Formula  Symmetry  System  experiment  Functional  Remark  Result
C3S2  Cmce  at 1 gigapascals  -  HSE06+D3  -  lowest zone-centre optic mode frequency (negative when imaginary) 25.02 cm⁻¹
CuAu-ordered CuInS2  P-4m2  -1.5% biaxial strain in the (110) plane  unstrained CuInS2 (I-42d): volume = 21.04 Å³/atom (diffraction)  DFT-HSE06  -  V/N 21.3 A^3/atom
BaSrPd2As2  P-3m1  -  -  DFT-r2SCAN  -  resistivity ρ at 300 K 35.5 μΩ·cm
Ga5P2As3  I-4m2  -  GaAs0.6P0.4 (alloy, F-43m): band gap = 1.91 eV (300 K)  MGGAC  -  computed smallest direct gap 2.030 eV
MgRh2NiC  P4/mmm  -0.8% biaxial strain parallel to (110)  -  DFT-r2SCAN  without LO-TO splitting  highest Γ-point phonon frequency 565 cm⁻¹
Bi-I  -  -  highest zone-centre phonon = 2.9 THz (A7, A1g mode, pump-probe coherent phonon)  DFT-PBEsol  without LO-TO splitting  highest Γ-point phonon frequency 98 cm⁻¹
SrZnNBr  R-3m  -  -  DFT (LDA)  -  computed smallest direct gap 1.708 eV
NbTaSi2C4  P3m1  uniaxial [11-20] strain of -1.6%  -  optB88-vdW  -  computed energy band gap 0.00 eV
gamma′-Ni3Al  Pm-3m  +3.6% biaxial strain parallel to (110)  -  DFT-r2SCAN  without LO-TO splitting  highest Γ-point phonon frequency 343 cm⁻¹
ScRh2Ag  P4/mmm  -  -  r²SCAN+rVV10  -  DOS within ~0.2 eV of EF 1.164 states/eV per atom; ⟨vF⟩ 3.104 10⁵ m/s
MgMoN2  P63/mmc  +1.5% biaxial strain parallel to (10-10)  -  r²SCAN+D3(BJ)  -  computed smallest direct gap 1.720 eV
Rh2NiAl3  P4/mmm  -  -  r²SCAN+rVV10  -  DOS within ~0.2 eV of EF 0.390 states/eV per atom
RbK2NaBr4  P2/m  -  -  r²SCAN+D3(BJ)-ATM  -  computed smallest direct gap 4.874 eV
CdSnPAs  I212121  +1% biaxial strain parallel to (100)  -  DFT-r2SCAN  -  unit-cell edge length a 5.930 Å; cell length b 6.122 Å; unit cell dimension c 11.95 Å; density 5.161 g/cm3; average nearest-neighbor distance 2.575 Å; min. P–1NN distance 2.547 Å
Lu6Pb3O2  I4/mmm  -  -  MACE-MPA-0 (machine-learned potential)  -  V/N 23.7 A^3/atom
AgRbBi2S4  C2  -  -  DFT-PBEsol  -  formation enthalpy -0.43 eV atom⁻¹
Ti6Ga2N  P-3m1  -  -  r²SCAN+D3(BJ)-ATM  -  formation enthalpy -0.80 eV atom⁻¹
GdCo2IrPt2  Imma  -  -  r²SCAN+SOC  -  net magnetic moment μ 1.82 Bohr magnetons per atom
HfNi2Si2  Fmmm  -  -  PET-OMAD-S (machine-learned potential)  -  V/N 13.3 A^3/atom
Zr2S3Te  P3m1  -  -  DFT (LDA)  without LO-TO splitting  highest Γ-point phonon frequency 337 cm⁻¹
Ca4SeTe3  Cmmm  -  -  CAM-B3LYP  -  θD from the mean sound velocity 274.9 K
AlGa2N3  Imm2  -  -  PET-MAD-S 1.6+D3(BJ) (machine-learned potential)  -  V/N 11.0 A^3/atom
B2PAs  I-42d  uniaxial [110] strain of -3%  -  PBEsol+D3  -  strain energy 13.37 meV/atom; uniaxial stress (tension positive) -11.43 GPa
CuAlCOCl4  P-1  uniaxial [100] strain of -1%  unstrained CuAlCOCl4 (P-1): volume = 24.41 Å³/atom (298 K, diffraction)  r²SCAN+D4  -  V/N 23.0 A^3/atom
Ru3Al5  Pmm2  -  -  DFT-PBEsol  -  θD from the mean sound velocity 456.0 K
Rb2AuAgSe2  C2/m  -  -  optB88-vdW  -  computed smallest direct gap 1.615 eV
Ag2HgSnS3Se  Cm  +1% uniaxial strain along [010]  -  BEEF-vdW  without LO-TO splitting  highest Γ-point phonon frequency 300 cm⁻¹
Mg7S3Te4  Imm2  -  -  MACE-MPA-0 (machine-learned potential)  without LO-TO splitting  highest Γ-point phonon frequency 344 cm⁻¹
La2Cu2Al5Ga  Amm2  -  -  optB88-vdW  -  DOS within ~0.4 eV of EF 0.316 states/eV per atom
Sr3Mg2As4  C2/m  -  -  PET-OMat-S (machine-learned potential)  -  θD from the mean sound velocity 275.7 K
Cu2InGaSe4  I-4  -  -  HISS+SOC  -  computed smallest direct gap 1.581 eV
AgSn3  P4/mmm  -  -  HSEsol+SOC  -  V/N 23.6 A^3/atom